Benchmark for CsFeBP3O11 (Pnma)

Volume
- calculated, r²SCAN+U: 13.8 Å³/atom
- expt.: 13.38 Å³/atom (293 K, diffraction)